Calculated properties

Compound, Space group, Case, Theory, Remark, Atomic volume [A^3/atom], experimental value
WTa4, C2/m, -, MACE-MPA-0 (machine-learned potential), -, 17.7, -
Sn3GeSi2, C222_1, -, SCAN, -, 27.7, -
Ti2GaN, P63/mmc, +0.8% uniaxial strain along [1-100], DFT (r2SCAN), -, 12.9, -
rhombohedral Bi, R-3m, "biaxial ε∥ = +1%, (10-10) plane", WC, -, 35.1, unstrained Bi (R-3m): volume = 35.38 Å³/atom (diffraction)
Ti2Cu3, P4/nmm, "biaxial ε∥ = +1.2%, (001) plane", MACE-MPA-0 (machine-learned potential), -, 14.0, unstrained Ti2Cu3 (P4/nmm): volume = 13.67 Å³/atom (diffraction)
BeZn3Te4, P-4m2, -, DFT (PBEsol), -, 26.5, -
ZrGe2, P6_222, -, PET-OMAD-S (machine-learned potential), -, 17.7, ZrGe2 (Cmcm): volume = 17.78 Å³/atom (diffraction)
Cd2Zn4S5Te, P3, "biaxial ε∥ = -3%, (0001) plane", DFT (PBEsol), -, 21.4, -
PbNiC2O6, R-3m, under 7.5 GPa, DFT (PBEsol), -, 10.5, -
LaZr2Ge, Cmcm, -, hybrid DFT (HSE06), -, 25.6, -
ordered MnSi0.5Ge0.5, P2_1, "biaxial ε∥ = -0.8%, (001) plane", DFT (PBEsol), -, 11.7, -
LiNbO3-type ZnGeO3, R3c, -, rigid-ion Morse (force field), -, 9.4, -
Cr2ZrS4, C2/m, FM, DFT (r2SCAN), -, 18.6, -
Sc2AsTe, R-3m, uniaxially strained by +3% along [11-20], CHGNet 0.3.0 (machine-learned potential), -, 23.4, -
NaScSn2O6, P4/mmm, -, SevenNet-l3i5+D3(BJ) (machine-learned potential), -, 12.8, -
PtSnSe3, P1, ordered variant in P1, rev-vdW-DF2, -, 25.4, -
BaGa2B2O7, Cmcm, -4.5% biaxial strain in the (001) plane, hybrid DFT (HSE06), -, 11.8, unstrained BaGa2B2O7 (Cmcm): volume = 12.36 Å³/atom (diffraction)
In4GaAlSb6, Cm, -, DFT (r2SCAN), -, 33.1, -
Mn4GaC2As, P-6m2, -, SCAN, -, 11.2, -
hexagonal WC, -, uniaxially strained by -2.4% along [1-100], hybrid DFT (HSE06), -, 10.1, unstrained WC (P-6m2): volume = 10.32 Å³/atom (diffraction)
TaCu5Au4, C2/m, -, DFT (r2SCAN), -, 14.6, -
MnCo5Tl6, Cmmm, "biaxial ε∥ = -1%, (001) plane", DFT (r2SCAN), doubtful, 17.6, -
Pb4Bi4Se5Te5, Pm, -, GFN1-xTB (tight binding), -, 28.1, -
Hf6Co4Cu5Au, Amm2, -, CHGNet 0.3.0 (machine-learned potential), -, 15.9, -